Simulation summary

## Te4 Ti1 Zr4 (I4/m)
LDA results
atomic volume: 23.2 Å^3/atom

## Cl2 O3 Po1 Zn2 (P2<sub>1</sub>/m)
r2SCAN+rVV10 results
atomic volume: 16.9 Å^3/atom

## Cl2 H1 K4 (R-3m)
r2SCAN+rVV10 results
atomic volume: 33.5 Å^3/atom

## SrMgH4 (Cmc21)
r2SCAN results
atomic volume: 12.4 Å^3/atom

## RbPt2S3 (R-3m)
r2SCAN+rVV10 results
atomic volume: 23.8 Å^3/atom

## RbK2As (Fm-3m)
r2SCAN+rVV10 results
atomic volume: 32.8 Å^3/atom

## K1 Tl2 (Fd-3m)
r2SCAN results
atomic volume: 33.7 Å^3/atom

## Ca1 N2 Na1 Ni2 (P-4m2)
r2SCAN results
atomic volume: 14.4 Å^3/atom

## Ba1 I1 Po1 (P4/nmm)
r2SCAN+rVV10 results
atomic volume: 40.0 Å^3/atom

## N1 Zr7 (R-3)
PBEsol results
atomic volume: 20.1 Å^3/atom

## Ca2 H4 Pt1 (I4/mmm)
r2SCAN results
atomic volume: 12.1 Å^3/atom

## H3 N1 O4 (R3)
optB86b-vdW results
atomic volume: 9.3 Å^3/atom
measured: H3 N1 O4 (Pna21): volume = 9.20 Å³/atom (diffraction)

## O3 Pb1 Te1 (R3m)
r2SCANh results
atomic volume: 19.9 Å^3/atom
measured: O3 Pb1 Te1 (C2/c): volume = 17.46 Å³/atom (295 K, diffraction)

## Zr6RhTe2 (P-62m)
r2SCAN results
atomic volume: 21.7 Å^3/atom

## Ge1 In1 Na1 Te4 (I-4)
r2SCAN+rVV10 results
atomic volume: 34.8 Å^3/atom

## TiFeP (Pnma)
r2SCAN results
atomic volume: 12.2 Å^3/atom

## Li5Bi6 (Immm)
r2SCAN results
atomic volume: 25.3 Å^3/atom

## In1 Nd1 O4 Sr1 (Cmc2<sub>1</sub>)
r2SCAN results
atomic volume: 15.5 Å^3/atom

## P1 Pt2 Si1 Sr2 (P-6m2)
r2SCAN results
atomic volume: 22.7 Å^3/atom

## ZnCrMoO4 (Imma)
r2SCAN+U results
atomic volume: 11.2 Å^3/atom

## ScZr2Se3 (P-3m1)
r2SCAN results
atomic volume: 20.4 Å^3/atom

## Al2 Ba1 Cu2 (I4/mmm)
PBEsol results
atomic volume: 20.4 Å^3/atom

## CuBSeS (I212121)
r2SCAN results
atomic volume: 15.4 Å^3/atom

## Ag1 Hf1 Te3 Tl1 (C2/m), no spin
r2SCAN results
atomic volume: 30.5 Å^3/atom

## S1 Sb2 Se2 (R-3m)
rev-vdW-DF2 results
atomic volume: 26.1 Å^3/atom

## YThP2 (P4/mmm)
PBEsol results
atomic volume: 23.4 Å^3/atom

## Ge1 I4 Mg1 (P2<sub>1</sub>/m)
r2SCAN+rVV10 results
atomic volume: 35.0 Å^3/atom

## Cu2 Yb1 Zr3 (P4/mmm)
PBE results
atomic volume: 20.5 Å^3/atom

## Te1 Tl2 (Fm-3m)
HSE06 results
atomic volume: 41.0 Å^3/atom
measured: Te1 Tl2 (C2/c): volume = 32.68 Å³/atom (293 K, diffraction)

## Au4 Na1 Sr1 (P6/mmm)
PBEsol results
atomic volume: 22.2 Å^3/atom

## TaRh2Zn (Fm-3m)
r2SCAN results
atomic volume: 14.6 Å^3/atom

## N2 Na1 Nb1 (Fd-3m)
r2SCAN+rVV10 results
atomic volume: 11.4 Å^3/atom